DFT results

Within DFT (r2SCAN), AsTaO4 in Cmc21 is found to have a lowest q = 0 optical phonon frequency ν_opt (minus sign if imaginary) of -229.8 cm⁻¹, an average ε∞ of 5.112 and a direction-averaged n(0) of 2.261.
Within DFT (PBEsol), Zn3CdSb4P4 in P1 is found to have a calculated band gap Eg of 0.00 eV.
Within PET-OMAD-S (machine-learned potential), Ge3C in R3m is found to have a V/N of 16.9 Å³/atom.
Within PBEsol+D3, CaS3 in Aea2 (remark: without LO-TO splitting) is found to have a highest optical phonon frequency at Γ of 478 cm⁻¹.
Mg6SSe2Te3 in Pm was studied in r2SCAN+rVV10, where its formation enthalpy equals -1.25 eV/atom.
SnAg2GeBr6 in R3 (-4.5% axial strain in the [0001] direction) was studied in PET-MAD-S 1.6+D3(BJ) (machine-learned potential), where its V/N equals 30.4 Å³/atom.
GaRhCa2N in P4/mmm was studied in vdW-DF3-opt1, where its V/N equals 18.4 Å³/atom.
NiPSe3 in C2/m (+3.6% (001) biaxial strain) was studied in HSE12s (remark: not the ground state), where its magnetization M equals 0.40 μB/atom.
Al2ZnAuLa in I-4m2 was studied in DFT (r2SCAN), where its lattice parameter along the a axis equals 4.411 Å, its c equals 10.57 Å, its calculated density equals 7.351 g/cm³ and its nearest-neighbor distance averaged over all atoms equals 2.741 Å.
Within rVV10, Sn4Al2O11 in P-1 (remark: doubtful) is found to have a harmonic mean of the directional hole effective masses of 4.576 m_e.
Within optB88-vdW, 1T-SnSe2 in P-3m1 is found to have a V/N of 27.4 Å³/atom. In the lab, it shows a volume of 25.73 Å³/atom (diffraction).
CdSnS2 in P-3m1 was studied in rSCAN (remark: doubtful: it includes the strain energy of another functional's geometry), where its formation enthalpy equals -0.48 eV/atom.
rock-salt NbC in Fm-3m (+1% biaxial strain in the (110) plane) was studied in DFT (r2SCAN), where its average DOS within approximately ±0.2 eV of the Fermi level equals 0.358 states/eV per atom, its average Fermi velocity equals 8.284 10⁵ m/s, its free-carrier plasma energy averaged over all directions equals 7.567 eV, its directionally averaged resistivity–mean free path product equals 7.239 10⁻¹⁶ Ω m², its E(ε) − E(0) equals 4.358 meV per atom and its mean in-plane normal stress in the tension-positive convention equals 6.058 GPa.
Within DFT (r2SCAN), defect chalcopyrite Al2CdSe4 is found to have a formation enthalpy of -0.98 eV/atom.
Zr4CN3 in Pmmm was studied in PET-OMAD-S (machine-learned potential), where its V/N equals 12.0 Å³/atom.
Bi2SiO5 in Cmc21 (+3.6% shear strain between [001] and [010]) was studied in hybrid DFT (HSE06), where its calculated minimum direct energy gap equals 4.013 eV.